{"compound": "Ca3Zn4Al2", "space_group": "C2/m", "method": "DFT-r2SCAN", "remark": "metallic, and in good metals electrons carry most of the heat", "ratio of bulk modulus to shear modulus": 1.76, "longitudinal speed of sound [km s⁻¹]": 4.81, "transverse wave speed c_T [km s⁻¹]": 2.73, "average sound velocity [km s⁻¹]": 3.04, "Debye temperature θ_D [K]": 324, "minimum lattice thermal conductivity [W/mK]": 0.73}
{"compound": "MgPSe2S", "space_group": "C2/m", "method": "r2SCAN+rVV10", "ratio of bulk modulus to shear modulus": 1.67, "longitudinal speed of sound [km s⁻¹]": 3.85, "transverse wave speed c_T [km s⁻¹]": 2.22, "average sound velocity [km s⁻¹]": 2.47, "Debye temperature θ_D [K]": 258, "minimum lattice thermal conductivity [W/mK]": 0.57}
{"compound": "BiAuPd4", "space_group": "C2/m", "method": "DFT-r2SCAN", "remark": "metallic, and in good metals electrons carry most of the heat", "ratio of bulk modulus to shear modulus": 5.22, "longitudinal speed of sound [km s⁻¹]": 3.70, "transverse wave speed c_T [km s⁻¹]": 1.45, "average sound velocity [km s⁻¹]": 1.64, "Debye temperature θ_D [K]": 190, "minimum lattice thermal conductivity [W/mK]": 0.56}
{"compound": "GaMgLa2", "space_group": "Cmcm", "method": "DFT-r2SCAN", "remark": "metallic, and in good metals electrons carry most of the heat", "ratio of bulk modulus to shear modulus": 1.86, "longitudinal speed of sound [km s⁻¹]": 3.85, "transverse wave speed c_T [km s⁻¹]": 2.15, "average sound velocity [km s⁻¹]": 2.40, "Debye temperature θ_D [K]": 235, "minimum lattice thermal conductivity [W/mK]": 0.49}
{"compound": "MgAgSb", "space_group": "F-43m", "measured": "MgAgSb (I-4c2): transverse speed of sound = 1.715 km/s; MgAgSb (phase not stated): longitudinal speed of sound = 3.708 km/s (polycrystal)", "method": "r2SCAN+rVV10", "ratio of bulk modulus to shear modulus": 3.17, "longitudinal speed of sound [km s⁻¹]": 3.97, "transverse wave speed c_T [km s⁻¹]": 1.87, "average sound velocity [km s⁻¹]": 2.10, "Debye temperature θ_D [K]": 221, "minimum lattice thermal conductivity [W/mK]": 0.53}
{"compound": "Ag2YO4", "space_group": "C2/c", "method": "DFT-r2SCAN", "ratio of bulk modulus to shear modulus": 2.77, "longitudinal speed of sound [km s⁻¹]": 5.67, "transverse wave speed c_T [km s⁻¹]": 2.80, "average sound velocity [km s⁻¹]": 3.14, "Debye temperature θ_D [K]": 402, "minimum lattice thermal conductivity [W/mK]": 1.2}
{"compound": "SnSc2Se4", "space_group": "C2/m", "method": "r2SCAN+rVV10", "ratio of bulk modulus to shear modulus": 1.93, "longitudinal speed of sound [km s⁻¹]": 4.23, "transverse wave speed c_T [km s⁻¹]": 2.34, "average sound velocity [km s⁻¹]": 2.61, "Debye temperature θ_D [K]": 262, "minimum lattice thermal conductivity [W/mK]": 0.56}
{"compound": "Ba4GeP4", "space_group": "P-43n", "method": "r2SCAN+rVV10", "ratio of bulk modulus to shear modulus": 1.93, "longitudinal speed of sound [km s⁻¹]": 4.14, "transverse wave speed c_T [km s⁻¹]": 2.29, "average sound velocity [km s⁻¹]": 2.56, "Debye temperature θ_D [K]": 242, "minimum lattice thermal conductivity [W/mK]": 0.49}
{"compound": "VBa4N4", "space_group": "P-1", "method": "DFT-r2SCAN", "ratio of bulk modulus to shear modulus": 2.08, "longitudinal speed of sound [km s⁻¹]": 3.41, "transverse wave speed c_T [km s⁻¹]": 1.85, "average sound velocity [km s⁻¹]": 2.06, "Debye temperature θ_D [K]": 216, "minimum lattice thermal conductivity [W/mK]": 0.49}
{"compound": "orthorhombic SiAs2", "space_group": "Pbam", "method": "r2SCAN+rVV10", "ratio of bulk modulus to shear modulus": 1.49, "longitudinal speed of sound [km s⁻¹]": 3.43, "transverse wave speed c_T [km s⁻¹]": 2.04, "average sound velocity [km s⁻¹]": 2.26, "Debye temperature θ_D [K]": 236, "minimum lattice thermal conductivity [W/mK]": 0.51}
{"compound": "ZnCu2Hf", "space_group": "P6_3/mmc", "method": "DFT-r2SCAN", "remark": "metallic, and in good metals electrons carry most of the heat", "ratio of bulk modulus to shear modulus": 2.30, "longitudinal speed of sound [km s⁻¹]": 4.65, "transverse wave speed c_T [km s⁻¹]": 2.44, "average sound velocity [km s⁻¹]": 2.73, "Debye temperature θ_D [K]": 331, "minimum lattice thermal conductivity [W/mK]": 0.88}
{"compound": "FeZn3Ca4Si8O24", "space_group": "P1", "method": "r2SCAN+U", "ratio of bulk modulus to shear modulus": 2.10, "longitudinal speed of sound [km s⁻¹]": 7.11, "transverse wave speed c_T [km s⁻¹]": 3.84, "average sound velocity [km s⁻¹]": 4.28, "Debye temperature θ_D [K]": 571, "minimum lattice thermal conductivity [W/mK]": 1.6}
{"compound": "BiAl2Sb", "space_group": "I-42d", "method": "r2SCAN+rVV10", "ratio of bulk modulus to shear modulus": 1.78, "longitudinal speed of sound [km s⁻¹]": 4.16, "transverse wave speed c_T [km s⁻¹]": 2.36, "average sound velocity [km s⁻¹]": 2.62, "Debye temperature θ_D [K]": 250, "minimum lattice thermal conductivity [W/mK]": 0.51}
{"compound": "Sc3PdAl3Sn2", "space_group": "P-62m", "method": "DFT-r2SCAN", "remark": "metallic, and in good metals electrons carry most of the heat", "ratio of bulk modulus to shear modulus": 1.77, "longitudinal speed of sound [km s⁻¹]": 5.55, "transverse wave speed c_T [km s⁻¹]": 3.15, "average sound velocity [km s⁻¹]": 3.50, "Debye temperature θ_D [K]": 387, "minimum lattice thermal conductivity [W/mK]": 0.91}
{"compound": "Ag7Au3", "space_group": "C2/m", "method": "DFT-r2SCAN", "remark": "metallic, and in good metals electrons carry most of the heat", "ratio of bulk modulus to shear modulus": 3.82, "longitudinal speed of sound [km s⁻¹]": 3.51, "transverse wave speed c_T [km s⁻¹]": 1.55, "average sound velocity [km s⁻¹]": 1.74, "Debye temperature θ_D [K]": 201, "minimum lattice thermal conductivity [W/mK]": 0.55}
{"compound": "BiPd2Hf", "space_group": "P4/mmm", "method": "DFT-r2SCAN", "remark": "metallic, and in good metals electrons carry most of the heat", "ratio of bulk modulus to shear modulus": 3.58, "longitudinal speed of sound [km s⁻¹]": 3.60, "transverse wave speed c_T [km s⁻¹]": 1.62, "average sound velocity [km s⁻¹]": 1.83, "Debye temperature θ_D [K]": 202, "minimum lattice thermal conductivity [W/mK]": 0.52}